Computed values

When Ca2 O4 Sn1 (Pbam) is calculated with r²SCAN, the V/N is 13.0 Å³/atom. Experimentally, it has a volume of 13.02 Å³/atom (diffraction).
We ran r²SCAN+rVV10 on a random alloy of ZrTe0.75S2.25 (P21/m) and found that its V/N is 23.8 Å³/atom.
We ran r²SCAN on GaAlO3 (R32) and found that its V/N is 9.1 Å³/atom.
We ran r²SCAN on a substitutionally disordered alloy of CoNiMnSn (Fm-3m) and found that its V/N is 13.6 Å³/atom.
When K1 P2 Rh2 (I4/mmm) is calculated with r²SCAN, the V/N is 20.0 Å³/atom. Measurements on it find a volume of 19.59 Å³/atom (diffraction).
When a substitutionally disordered alloy of Sc5Si1.5Ga1.5 (P63/mcm) is calculated with r²SCAN, the V/N is 20.3 Å³/atom.
When a random alloy of Ni0.5Zn0.5Pt (P4/mmm) is calculated with r²SCAN, the V/N is 13.7 Å³/atom.
When a substitutionally disordered alloy of W0.5Mo0.5S2 (P63/mmc) is calculated with r²SCAN+rVV10, the V/N is 18.1 Å³/atom.
We ran r²SCAN+U on a substitutionally disordered alloy of LaTi0.5Co0.5O3 (Pnma) and found that its V/N is 12.4 Å³/atom.
We ran r²SCAN on MnP-type WP and found that its V/N is 14.5 Å³/atom. Experiment gives it a volume of 14.39 Å³/atom (diffraction).
We ran r²SCAN+U on a substitutionally disordered alloy of Gd0.5Dy0.5VO3 (Pnma) (remark: One of its two starts of the spins gave no result, and may have been far lower, so its energies are only upper limits) and found that its V/N is 11.3 Å³/atom.
We ran r²SCAN+rVV10 on H7 Ir1 Na2 (C2/c) and found that its V/N is 10.7 Å³/atom.